{"compound": "Rb3PbPu3S8", "space_group": "R-3m", "method": "r2SCAN+rVV10", "cell volume per atom [Å^3/atom]": 29.4}
{"compound": "rhombohedral Ba6W2ON6", "space_group": "#148", "method": "DFT-r2SCAN", "cell volume per atom [Å^3/atom]": 22.4}
{"compound": "AgInTe2", "space_group": "Pna21", "method": "r2SCAN+rVV10", "cell volume per atom [Å^3/atom]": 33.5, "measured": "AgInTe2 (I-42d): volume = 33.02 Å³/atom (diffraction)"}
{"compound": "K3Ru2O6", "space_group": "R3", "method": "DFT-r2SCAN", "cell volume per atom [Å^3/atom]": 15.9}
{"compound": "monoclinic CdAtBr", "space_group": "#11", "method": "r2SCAN+rVV10", "cell volume per atom [Å^3/atom]": 34.5}
{"compound": "kingstonite (Rh3S4)", "method": "DFT-r2SCAN", "cell volume per atom [Å^3/atom]": 16.0}
{"compound": "hexagonal TiRhAl", "space_group": "#189", "method": "DFT-r2SCAN", "cell volume per atom [Å^3/atom]": 15.0}
{"compound": "tetragonal CoPt5Cu4", "space_group": "#123", "method": "DFT-r2SCAN", "cell volume per atom [Å^3/atom]": 13.5}
{"compound": "rhombohedral RbBiO3", "space_group": "#148", "method": "DFT-r2SCAN", "cell volume per atom [Å^3/atom]": 18.4}
{"compound": "tetragonal BaAu4Sb4", "space_group": "#86", "method": "r2SCAN+rVV10", "cell volume per atom [Å^3/atom]": 26.6}
{"compound": "Ti2Al4C5", "space_group": "R-3m", "method": "DFT-r2SCAN", "cell volume per atom [Å^3/atom]": 10.9}
{"compound": "Ti3SiC", "space_group": "Pnma", "method": "DFT-r2SCAN", "cell volume per atom [Å^3/atom]": 13.4}